Q: What does DFT-r2SCAN give for NiCu3Ga4Al4 (space group R-3m)?
A: The atomic volume is 15.4 A^3/atom.

Q: What does r2SCAN+rVV10 give for BaPb2F6 (space group Immm)?
A: The atomic volume is 17.9 A^3/atom.

Q: What does r2SCANh give for trigonal BaGa2O4 (space group P-31m, #162)?
A: The atomic volume is 15.4 A^3/atom.

Task: estimate the DFT-r2SCAN result for Mg(IO3)2 (space group Pa-3).
Answer: atomic volume 17.1 A^3/atom

Task: estimate the r2SCAN+rVV10 result for NdIrTe (space group F-43m).
Answer: atomic volume 24.4 A^3/atom

Q: What does DFT-r2SCAN give for rhombohedral Li2Cu5S5 (space group R3m, #160)?
A: The atomic volume is 15.7 A^3/atom.

Task: estimate the DFT-r2SCAN result for monoclinic MgHgAu4O8 (space group P2/c, #13).
Answer: atomic volume 12.6 A^3/atom

Task: estimate the DFT-r2SCAN result for tetragonal Ca7ZrTi8N16 (space group P4mm, #99).
Answer: atomic volume 13.2 A^3/atom

Task: estimate the r2SCAN+rVV10 result for rhombohedral SbSiSe3 (space group R-3, #148).
Answer: atomic volume 26.4 A^3/atom

Task: estimate the DFT-r2SCAN result for NaTlAl2(CN2)4 (space group P21212).
Answer: atomic volume 11.9 A^3/atom

Q: What does DFT-r2SCAN give for orthorhombic CoSbSe (space group Pca21, #29)?
A: The atomic volume is 18.1 A^3/atom.

Task: estimate the DFT-r2SCAN result for Sr7LaPt2 (space group C2).
Answer: atomic volume 45.2 A^3/atom

Task: estimate the DFT-PBEsol result for rhombohedral Pt3Ga2 (space group R-3c, #167).
Answer: atomic volume 15.4 A^3/atom

Task: estimate the r2SCAN+rVV10 result for tetragonal InS (space group I4/mmm, #139).
Answer: atomic volume 22.0 A^3/atom
Experimentally, InS (Pnnm) has a volume of 23.29 Å³/atom (diffraction).

Task: estimate the r2SCAN+rVV10 result for PtTe2 (space group R-3m).
Answer: atomic volume 27.2 A^3/atom
Measurements on PtTe2 (P-3m1) find a volume of 24.43 Å³/atom (diffraction).

Task: estimate the B3LYP result for rhombohedral CaGe3Se4 (space group R3m, #160).
Answer: atomic volume 26.8 A^3/atom

Q: What does DFT-r2SCAN give for rhombohedral Ti2Nb3Co4CuGe5 (space group R3m, #160)?
A: The atomic volume is 15.2 A^3/atom.

Q: What does HSEsol give for tetragonal LiZnAlAs2 (space group P-4m2, #115)?
A: The atomic volume is 19.1 A^3/atom.

Q: What does DFT-r2SCAN give for cubic Nb3Cu (space group Pm-3n, #223)?
A: The atomic volume is 16.6 A^3/atom.

Q: What does r2SCAN+rVV10 give for rhombohedral LiY3MgAs4 (space group R3m, #160)?
A: The atomic volume is 22.7 A^3/atom.

Task: estimate the DFT-PBEsol result for cubic BeTe (space group F-43m, #216).
Answer: atomic volume 22.0 A^3/atom

Q: What does DFT-r2SCAN give for monoclinic Fe3Ir2TeS12 (space group P21/m, #11)?
A: The atomic volume is 16.5 A^3/atom.

Q: What does DFT-r2SCAN give for monoclinic Pb2SnO6 (space group C2/m, #12)?
A: The atomic volume is 14.0 A^3/atom.

Q: What does r2SCAN+rVV10 give for rhombohedral Cu2VTe2 (space group R-3m, #166)?
A: The atomic volume is 20.2 A^3/atom.

Task: estimate the HSEsol result for KYSnS4 (space group P-1).
Answer: atomic volume 27.5 A^3/atom

Task: estimate the DFT-r2SCAN result for hexagonal Re3ON (space group P63mc, #186).
Answer: atomic volume 13.1 A^3/atom

Task: estimate the r2SCAN+U result for rhombohedral Cu4Co3GaO8 (space group R-3m, #166).
Answer: atomic volume 10.1 A^3/atom

Task: estimate the r2SCAN+rVV10 result for orthorhombic Ca2CdBi2 (space group Pnma, #62).
Answer: atomic volume 30.7 A^3/atom

Q: What does r2SCAN+rVV10 give for orthorhombic SnAs2 (space group Pbam, #55)?
A: The atomic volume is 27.1 A^3/atom.

Q: What does r2SCAN+rVV10 give for Pt2ThSe4 (space group Cc)?
A: The atomic volume is 23.9 A^3/atom.

Q: What does r2SCAN+rVV10 give for monoclinic Sc2HfS4 (space group C2/m, #12)?
A: The atomic volume is 19.4 A^3/atom.

Task: estimate the r2SCAN+rVV10 result for CaSb2Te4 (space group R-3m).
Answer: atomic volume 32.9 A^3/atom